Computed values

At the DFT-PBE level, rhombohedral Ga₇As₂Sb₅ (R3m) shows a formation energy from the elements of -0.19 eV/atom.
At the r2SCAN+rVV10 level, monoclinic Al₂GaLuO₆ (Cm) (remark: doubtful: it includes the strain energy of another functional's geometry) shows a formation energy from the elements of -3.15 eV/atom.
According to DFT-PBEsol, trigonal Ca₃SiS (P3m1) has a formation energy from the elements of -0.82 eV/atom.
When GaN (P63mc) is measured, the formation enthalpy is -100 kJ/mol. According to PW91, wurtzite GaN (P6₃mc) has a formation energy from the elements of -0.43 eV/atom.